Simulation summary

SnVRh2 (I4/mmm, tetragonal)
functional: PBE+D3
net magnetic moment μ: 0.30 μB/atom

orthorhombic OsB2 (Pmmn)
functional: r²SCAN
compression modulus: 324 GPa
experiment: bulk modulus = 343 GPa (equation of state)

hcp Y (P63/mmc)
functional: revTPSS
Y spin moment: 0.00 μ_B

Be2C (Fm-3m)
functional: HSEsol
single-crystal elastic constant C33: 619 GPa
single-crystal elastic constant C44: 224 GPa
single-crystal elastic constant C66: 224 GPa

yttrium nickel borocarbide (YNi2B2C) (I4/mmm, tetragonal)
functional: HSEsol
Debye characteristic temperature: 539 K
experiment: Debye temperature = 533 K (single crystal, calorimetric, from 8 T normal-state data at 3.5-20 K, heat-pulse thermal relaxation calorimetry)

Ag2RbSbS4 (P3_221, trigonal)
functional: r²SCAN+rVV10
energy of cohesion: 3.27 eV atom⁻¹

ZrIr (Pm-3m)
functional: PBEsol
Ir spin moment: 0.00 μ_B

layered perovskite neodymium dititanate, crystal structure from r2SCAN with D4 dispersion
functional: r²SCAN
high-frequency dielectric constant ε_∞: 5.09

211 MAX phase AlTi2C
functional: r²SCAN0
volume: 13.6 A^3/atom

chalcopyrite copper iron sulfide
functional: revTPSS
length of lattice vector a: 5.243 angstrom
lattice constant c: 10.292 angstrom
experiment: a = 5.299, c = 10.434 Å (chalcopyrite)

chalcopyrite AgAlS2 (I-42d)
functional: r²SCANh
theoretical minimum vertical gap between the valence and conduction bands: 3.21 eV
experiment: band gap = 3.13 eV (chalcopyrite)

perovskite rubidium cobalt fluoride
functional: r²SCAN+D4
Co spin moment: 2.59 μ_B
experiment: RbCoF3 (phase not stated): ordered moment = 3 μB (for Co, 4.2 K)

half-Heusler TiCoSb (F-43m)
functional: B3LYP
length of lattice vector a: 5.892 angstrom
experiment: a = 5.872 Å (MgAgAs type (half-Heusler))

Heusler GaTiNi2 (Fm-3m, cubic)
functional: PBE
length of lattice vector a: 5.894 angstrom
experiment: a = 5.88 Å (diffraction)

BiTl2P2S7 (C2/c, monoclinic)
functional: PBE+D3
remark: D3 may have made this false
length of lattice vector a: 22.992 angstrom
cell parameter along the b axis: 6.679 angstrom
lattice constant c: 18.607 angstrom
angle between the a and c axes: 121.28 degrees

diopside (calcium magnesium metasilicate)
functional: BEEF-vdW
shear modulus of a randomly oriented polycrystal: 65.2 GPa
E (polycrystalline average): 160 GPa
ν_iso: 0.231
single-crystal elastic constant C11: 187 GPa
single-crystal elastic constant C12: 62.0 GPa
single-crystal elastic constant C13: 48.4 GPa
experiment: shear modulus = 67 GPa (Ca-pyroxene), Young's modulus = 170 GPa (diopside, sintered bioceramic), Poisson's ratio = 0.26 (diopside)